orthorhombic BaMgN12 [F222] / HSE06 (remark: doubtful) / direction-averaged hole mass m_h (harmonic mean): 2.006 m0
trigonal Lu3AsS2 [P-3m1] / PBEsol / formation enthalpy: -1.81 eV atom⁻¹
trigonal antimony(III) selenide (Sb2Se3) [P-3m1] / rev-vdW-DF2 / volume: 27.8 Å^3/atom [expt.: Sb2Se3 (Pnma): volume 27.09 Å³/atom (diffraction)]
tetragonal RuPt [P4/mmm], strained +3.6% in shear between [100] and [001] / MACE-MPA-0 (machine-learned potential) / lowest zone-center optical phonon frequency (negative if imaginary): 125.2 cm^-1
Mg2Zn3Se4Te [R3m], -3.6% uniaxial strain along [1-100], other dimensions held / HSE06 / computed lowest direct bandgap: 1.423 eV / E_strain: 9.208 meV atom⁻¹ / tension-positive uniaxial stress: -3.248 GPa
triclinic KAgCdSeS [P-1] / r2SCAN / formation enthalpy: -0.81 eV atom⁻¹
cubic Sr2Si [Fm-3m], -1.6% biaxial strain in the (001) plane / CHGNet 0.3.0 (machine-learned potential) / volume: 35.9 Å^3/atom [expt.: unstrained Sr2Si (Pnma): volume 33.35 Å³/atom (diffraction)]
tetragonal Y6Co4NiPd [I4/mmm], uniaxially strained by +1.2% along [100] / HISS / density of states within about 0.4 eV of the Fermi energy: 0.454 states/eV per atom / spin polarization ratio near the Fermi energy: 15.00 % / largest local spin magnetic moment μ_spin: 1.632 μB / E_strain: 1.203 meV atom⁻¹ / tension-positive uniaxial stress: 1.379 GPa
tetragonal MgBe4SSe4 [I-4m2] / PBEsol (remark: doubtful) / effective mass of electrons: 0.39 m0
tetragonal Ti2CuPd5 [I4/mmm], ε_biax = -1.2% in the (001) plane / CHGNet 0.3.0 (machine-learned potential) / E_strain: 2.072 meV atom⁻¹ / mean in-plane stress (negative in compression): -1.949 GPa
cubic ZrRuFeSi [F-43m] / PBEsol / modulus of rigidity (Hill average): 103.3 GPa / VRH Young's modulus: 269.3 GPa / elastic constant C11: 400.6 GPa / elastic constant C12: 141.9 GPa / elastic constant C44: 88.83 GPa
tetragonal YScCu2O2Se2 [P4mm] / r2SCAN (remark: doubtful) / direction-averaged hole mass m_h (harmonic mean): 0.640 m0
trigonal silicon dioxide (SiO2) [P-3m1] / rVV10 (remark: without LO-TO splitting) / ω_max(Γ): 807 cm^-1 [expt.: SiO2 (rutile (stishovite), P42/mnm): highest zone-centre phonon 967 cm⁻¹ (Raman scattering)]
MgHg3Te4 [P-43m] / SG4 / formation enthalpy: -0.26 eV atom⁻¹
HfSnSe2Te2 [P-3m1], -3.6% uniaxial strain along [0001] / rev-vdW-DF2 / lowest zone-center optical phonon frequency (negative if imaginary): 23.56 cm^-1
tetragonal NaPtPS4 [I4/mcm], pressurized to 0.5 GPa / PBEsol / lowest zone-center optical phonon frequency (negative if imaginary): 55.53 cm^-1 / average high-frequency dielectric constant: 5.805 / long-wavelength index of refraction (isotropic average): 2.409